{"compound": "LiNa5S6", "space_group": "Amm2", "method": "DFT-LDA", "mean electron effective mass [m_e]": 0.35}
{"compound": "CrLiKCl6", "space_group": "F-43m", "method": "GGA-PBEsol", "density of states within about 0.2 eV of the Fermi level [states/eV per atom]": 0.608, "spin polarisation near the Fermi level [%]": 97.99, "largest spin moment on one atom [μB]": 2.052}
{"compound": "W3V", "space_group": "Cmmm", "system": "(010) plane strained biaxially by +1.6%", "method": "r2SCAN meta-GGA", "longest distance from W to its first shell of neighbours [Å]": 3.177, "strain normal to the (010) plane [%]": -1.516}
{"compound": "RuCuAg", "space_group": "I4mm", "system": "+1% biaxial strain in the (110) plane", "method": "GGA-PBEsol", "strain normal to the (110) plane [%]": -1.282}
{"compound": "ReMoS6", "space_group": "P4/m", "method": "MACE-MPA-0 (machine-learned potential)", "formation energy [eV/atom]": -0.1}
{"compound": "ZrSn3S8", "system": "sheet", "method": "DFT-LDA", "hole mass (harmonic mean over directions) [m_e]": 0.354}
{"compound": "SnZr2HfS8", "space_group": "I-4", "system": "P = 2 GPa", "method": "HSE06@PBE", "computed band gap [eV]": 1.9}
{"compound": "SbFeS3", "space_group": "R3c", "method": "GGA-PBEsol", "remark": "doubtful", "largest spin moment on one atom [μB]": 0.396}
{"compound": "GaInAsSb", "space_group": "Pmm2", "method": "PET-OMAD-S (machine-learned potential)", "formation energy [eV/atom]": -0.1}
{"compound": "cesium hexachlorogermanate (Cs2GeCl6)", "space_group": "Fm-3m", "system": "(001) plane strained biaxially by -2.25%", "method": "PET-MAD-S 1.6 (machine-learned potential)", "lowest optical phonon at the zone centre (negative if imaginary) [cm⁻¹]": 60.29}
{"compound": "GeSb2SeTe3", "space_group": "Imm2", "method": "TASK", "computed band gap [eV]": 0.0}
{"compound": "KI", "space_group": "Fm-3m", "system": "at 6 GPa", "method": "HSE06@PBE", "computed band gap [eV]": 5.3, "experimental value": "KI (Fm-3m) at ambient pressure: band gap = 6.17 eV"}
{"compound": "ordered Sc0.8Al0.2N", "space_group": "R-3m", "method": "PET-OMAD-S (machine-learned potential)", "bulk modulus [GPa]": 208}
{"compound": "ordered Sn0.25Ge0.75Cl2", "space_group": "P-6m2", "method": "HSE06@PBE", "computed smallest direct gap [eV]": 3.009}
{"compound": "wurtzite zinc sulfide", "system": "+2.4% strain applied along the [11-20] axis", "method": "Stillinger-Weber (force field)", "volume [Å³/atom]": 20, "experimental value": "unstrained ZnS (P63mc): volume = 19.81 Å³/atom (diffraction)"}
{"compound": "Ti6BSi2", "space_group": "P-62m", "method": "GGA-PBEsol", "density of states within about 0.2 eV of the Fermi level [states/eV per atom]": 0.653}
{"compound": "MgNa2Se2", "space_group": "Ibam", "method": "GGA-PBEsol", "volume [Å³/atom]": 25}
{"compound": "Sn2SSe", "space_group": "Amm2", "system": "-2% biaxial strain in the (001) plane", "method": "rev-vdW-DF2", "longest distance from Sn to its first shell of neighbours [Å]": 2.924, "strain normal to the (001) plane [%]": 0.763}
{"compound": "AlPb2NbO6", "space_group": "I4mm", "system": "Amm2 order with 100% unlike pairs", "method": "GGA-PBE", "volume [Å³/atom]": 12}
{"compound": "TiRu2Al", "space_group": "Fm-3m", "system": "on the lattice of TiNi2Al", "method": "MACE-MPA-0 (machine-learned potential)", "bulk modulus [GPa]": 354}
{"compound": "ordered In0.5Ga0.5P", "space_group": "P3m1", "system": "(0001) plane strained biaxially by -0.8%", "method": "GGA-PBE", "lattice constant a [Å]": 4.009, "lattice constant c [Å]": 6.700, "density [g/cm³]": 4.389, "mean distance to the nearest neighbour [Å]": 2.430, "shortest distance from P to its first shell of neighbours [Å]": 2.385, "longest distance from P to its first shell of neighbours [Å]": 2.577}
{"compound": "ordered WS1.5Se0.5", "space_group": "P-3m1", "system": "ordered P-3m1 structure with 5% unlike-atom pairs", "method": "rVV10", "computed band gap [eV]": 0.8}
{"compound": "Pt4SSe4Te3", "space_group": "P3m1", "method": "PBE+D3(BJ)", "volume [Å³/atom]": 21}
{"compound": "Sr2HfTiO6", "space_group": "Amm2", "system": "-1% biaxial strain in the (001) plane", "method": "revPBE", "remark": "doubtful", "hole mass (harmonic mean over directions) [m_e]": 1.415}